DFT results

Formula	Symmetry	System	Theory	Theoretical band gap [eV]	expt.
rock-salt PbTe	Fm-3m	at 3 GPa	GW (G0W0 from PBE)	0.8	PbTe (Fm-3m) at ambient pressure: band gap = 0.31 eV (direct)
Ge2S2TeSe	-	sheet, +0.8% biaxial strain in its plane	revPBE	0.0	-
Al3NPAs	P3m1	-1% biaxial strain in the (0001) plane	LDA	0.0	-
MnB2	P6/mmm	-1.6% biaxial strain in the (0001) plane	r²SCAN	0.0	unstrained MnB2 (P6/mmm): band gap = 0 eV (a metal, no gap)
InGa2P3	P3m1	+0.5% biaxial strain in the (0001) plane	HSE06@PBE	1.8	-
Sn4S5Se3	P3m1	+2% biaxial strain in the (0001) plane	HSE03	0.9	unstrained SnS1.25Se0.75 (alloy, P-3m1): optical gap = 1.71 eV (300 K, piezoreflectance)
YTaO4	P-4m2	-	GGA-PBEsol	2.4	YTaO4 (phase not stated): optical gap = 5.1 eV (undoped, absorption and luminescence spectra)
W2SSe3	P-6m2	-2% uniaxial strain along [11-20]	LDA	0.5	-